Calculated properties

ordered Cd0.5Zn0.5SiP2 [No. 82] by r2SCANh, of the electrons alone, at long wavelengths → birefringence 0.012, refractive index 3.006
BN [No. 187] by r2SCAN, of the electrons alone, at long wavelengths → birefringence 0.503, refractive index 1.928; vs lab value: BN (hexagonal layered (hBN), P63/mmc): size of the birefringence = 0.9 (single crystal, at 250 nm, optically negative, imaging spectroscopic ellipsometry); BN (phase not stated): refractive index = 2.117 (at 589 nm, cation coordination 4, mean if anisotropic)
LiReO4 [No. 88] by r2SCANh, of the electrons alone, at long wavelengths → birefringence 0.055, refractive index 1.718
Li2CaGe2Te4 [No. 166] by r2SCAN, of the electrons alone, at long wavelengths → birefringence 0.564, refractive index 3.397
BaTiOF4 [C2] by r2SCANh, of the electrons alone, at long wavelengths → birefringence 0.189, refractive index 1.650
Zn4Te3S [Pmc21] by r2SCANh, of the electrons alone, at long wavelengths → birefringence 0.034, refractive index 2.613
Na4(CN)2(CN2) [No. 122] by r2SCAN, of the electrons alone, at long wavelengths → birefringence 0.117, refractive index 1.549
pyrite-type SiO2 by r2SCAN0, of the electrons alone, at long wavelengths → birefringence 0.000, refractive index 1.874; vs lab value: SiO2 (amorphous, fused quartz): refractive index = 1.46 (visible); SiO2 (quartz, P3121): size of the birefringence = 0.009 (amethyst quartz)
AsTeI [No. 160] by HSE06+D3, of the electrons alone, at long wavelengths → birefringence 1.094, refractive index 3.824
Na2MgMnF6 [No. 146] by HSE06, on the structure from r2SCAN+U, of the electrons alone, at long wavelengths → birefringence 0.001, refractive index 1.396
RbBa2GeO4F [No. 140] by r2SCAN, of the electrons alone, at long wavelengths → birefringence 0.045, refractive index 1.771
MgIn4Se7 [No. 5] by HSEsol, of the electrons alone, at long wavelengths → birefringence 0.044, refractive index 2.498
ZrSi2O6 [No. 15] by r2SCAN, of the electrons alone, at long wavelengths → birefringence 0.057, refractive index 1.729
RbInTe2 [No. 140] by r2SCAN, of the electrons alone, at long wavelengths → birefringence 0.430, refractive index 2.536
Mg3Al3N5 [R3m] by r2SCAN, of the electrons alone, at long wavelengths → birefringence 0.094, refractive index 2.112
tetragonal PbTiO3 by r2SCAN, of the electrons alone, at long wavelengths → birefringence 0.065, refractive index 2.437; vs lab value: refractive index = 2.75 (tetragonal, at 589 nm)
Ra2LuPaO6 [No. 225] by PBE0, of the electrons alone, at long wavelengths → birefringence 0.000, refractive index 1.985
Cs2Tl8Al10HfGe9O40 [No. 1] by HSE06, of the electrons alone, at long wavelengths → birefringence 0.034, refractive index 1.632
HfSnC6 [No. 186] by r2SCAN, of the electrons alone, at long wavelengths → birefringence 0.246, refractive index 2.533
ScNbO4 [I41md] by r2SCAN, of the electrons alone, at long wavelengths → birefringence 0.069, refractive index 2.281
PbSnTe2 [No. 166] by r2SCAN, of the electrons alone, at long wavelengths → birefringence 0.011, refractive index 5.777
NaGeBO3 [No. 173] by HSE06, of the electrons alone, at long wavelengths → birefringence 0.142, refractive index 1.556
CaMnSi2O6 [C2/c] by HSE06, on the structure from r2SCAN+U, of the electrons alone, at long wavelengths → birefringence 0.039, refractive index 1.720; vs lab value: refractive index = 1.729 (johannsenite, at 589 nm, greatest principal value)
CaFe3Ti4O12 [Im-3] by HSE06, on the structure from r2SCAN+U, of the electrons alone, at long wavelengths → birefringence 0.000, refractive index 2.404